Computed values

Formula & Space group & Theory & Remark & Result & experimental value \\
\hline
In$_8$SbAs$_7$ & F$\bar{4}$3m, No. 216 & HSE06 & - & bulk modulus in HSE06 54 GPa; shear modulus in HSE06 29 GPa; Young's modulus in HSE06 73 GPa & - \\
Ag2GaBO4 & I-4 & HSE06 & - & bulk modulus in HSE06 146 GPa; shear modulus in HSE06 42 GPa; Young's modulus in HSE06 115 GPa & - \\
calcium indate (CaIn$_2$O$_4$) & Fd$\bar{3}$m, No. 227 & HSE06 & - & bulk modulus in HSE06 137 GPa; shear modulus in HSE06 44 GPa; Young's modulus in HSE06 118 GPa & - \\
LuAs3O9 & Cc & HSE06 & - & bulk modulus in HSE06 33 GPa; shear modulus in HSE06 25 GPa; Young's modulus in HSE06 60 GPa & - \\
CoRuO$_4$ & Cmmm, No. 65 & HSE06 & - & bulk modulus in HSE06 278 GPa; shear modulus in HSE06 145.3 GPa; Young's modulus in HSE06 371 GPa & - \\
copper metavanadate (CuV$_2$O$_6$) & P$\bar{1}$, No. 2 & HSE06 & relaxed again to a volume 8% larger than its try's & bulk modulus in HSE06 43 GPa; shear modulus in HSE06 31 GPa; Young's modulus in HSE06 76 GPa & - \\
orthorhombic Ag$_3$Sn & - & HSE06 & - & bulk modulus in HSE06 81 GPa; shear modulus in HSE06 27 GPa; Young's modulus in HSE06 73 GPa & Young's modulus = 75 GPa (nanoindentation) \\
double perovskite strontium copper tellurate & - & HSE06 & - & bulk modulus in HSE06 130.3 GPa; shear modulus in HSE06 55 GPa; Young's modulus in HSE06 145 GPa & - \\
ZnGaAlO4 & Imma & HSE06 & - & bulk modulus in HSE06 203 GPa; shear modulus in HSE06 99 GPa; Young's modulus in HSE06 255 GPa & - \\
AgCdAlTe$_3$ & Cm, No. 8 & HSE06 & - & bulk modulus in HSE06 42.4 GPa; shear modulus in HSE06 16 GPa; Young's modulus in HSE06 43 GPa & - \\
NiSb2O4 & P42/mbc & HSE06 & - & bulk modulus in HSE06 60 GPa; shear modulus in HSE06 22 GPa; Young's modulus in HSE06 59 GPa & - \\
ScAlCO & P6$_3$mc, No. 186 & HSE06 & - & bulk modulus in HSE06 187 GPa; shear modulus in HSE06 130 GPa; Young's modulus in HSE06 317 GPa & - \\
AgCuCdSiS$_4$ & Pc, No. 7 & HSE06+D3 & - & bulk modulus in HSE06 75 GPa; shear modulus in HSE06 22 GPa; Young's modulus in HSE06 61 GPa; mean sound speed 2.494 km/s; shear modulus of the softest plane and direction 18.4 GPa & - \\
K$_3$Au$_3$Sb$_2$ & R$\bar{3}$m, No. 166 & HSE06 & - & bulk modulus in HSE06 19 GPa; shear modulus in HSE06 8 GPa; Young's modulus in HSE06 22 GPa & - \\
Ba$_3$Y$_4$O$_9$ & R32, No. 155 & HSE06 & - & bulk modulus in HSE06 110 GPa; shear modulus in HSE06 52 GPa; Young's modulus in HSE06 134 GPa & - \\